DFT results

## hcp Y in P63/mmc
PET-OMat-S (machine-learned potential) results
atomic volume: 32.9 Å3/atom
lab value: volume = 33.79 Å³/atom (diffraction)

## Ta₂NbSi₆ in C222
revTPSS results
atomic volume: 14.3 Å3/atom

## SiS₂ (silicon disulfide) in P3₁21
PBEsol results
atomic volume: 21.0 Å3/atom
lab value: SiS2 (I-42d): volume = 21.34 Å³/atom (diffraction)

## cubic SFMO, at 2 GPa
PBEsol results
remark: doubtful
atomic volume: 12.0 Å3/atom
lab value: Sr2FeMoO6 (I4/mmm) at ambient pressure: volume = 12.28 Å³/atom (diffraction)

## AgLu₂Ge₂ in P4/mbm
PBEsol results
atomic volume: 19.7 Å3/atom

## Zr₃Mo₂Si₃ in P6₃/mcm
PBE results
atomic volume: 17.1 Å3/atom

## ordered W₀.₅Mo₀.₅Se₂ in P-6m2, +1% (0001) biaxial strain
PET-MAD-S 1.6+D3(BJ) (machine-learned potential) results
atomic volume: 21.1 Å3/atom

## Mn₃AuZn₂ in Cmmm
MACE-MPA-0 (machine-learned potential) results
atomic volume: 14.7 Å3/atom

## NbP (niobium phosphide) in P6₃/mmc
PET-MAD-S 1.6 (machine-learned potential) results
atomic volume: 15.9 Å3/atom

## B20 cobalt monosilicide
PBE results
atomic volume: 10.9 Å3/atom

## Cu₃Al in Pmmm
LAK results
atomic volume: 12.7 Å3/atom

## Ni6GaSn in P-6m2, +1.2% biaxial strain in the (0001) plane
SevenNet-l3i5 (machine-learned potential) results
atomic volume: 12.4 Å3/atom

## In₃Al₄P₃As₄ in R3m, under uniaxial strain of -0.8% in the [0001] direction
PET-OMat-S (machine-learned potential) results
atomic volume: 24.6 Å3/atom

## ordered Sn₀.₅Ge₀.₅Se in P4/mmm
LDA results
atomic volume: 24.1 Å3/atom

## anti-CdI2-type Ti2O in P-3m1
LAK results
atomic volume: 12.5 Å3/atom

## Ir₅CoAl₆ in Cmmm, under uniaxial strain of +2% in the [100] direction
PET-OMat-S (machine-learned potential) results
atomic volume: 13.5 Å3/atom

## NiAg₂Cu₄ in I4mm, at 16 GPa
vdW-DF-cx results
atomic volume: 11.9 Å3/atom

## Si₃C₅ in P-43m
LDA results
atomic volume: 8.9 Å3/atom

## MgTaO3 in Pm-3m
vdW-DF results
atomic volume: 13.0 Å3/atom

## CsCl-type LaZn in Pm-3m
r2SCAN results
atomic volume: 26.4 Å3/atom
lab value: volume = 26.37 Å³/atom (diffraction)

## Sn₂Ge₃Si₇ in Cm, under uniaxial strain of -1.5% in the [001] direction
PBEsol results
atomic volume: 22.4 Å3/atom

## antifluorite dirhodium phosphide
PBEsol results
atomic volume: 13.9 Å3/atom
lab value: volume = 13.85 Å³/atom (diffraction)

## TaVN₂ in P-6m2
PET-OMat-S (machine-learned potential) results
atomic volume: 9.8 Å3/atom

## β′-AgZn, under uniaxial strain of -1% in the [111] direction
r2SCAN results
atomic volume: 15.4 Å3/atom
lab value: unstrained AgZn (Pm-3m): volume = 15.72 Å³/atom (diffraction)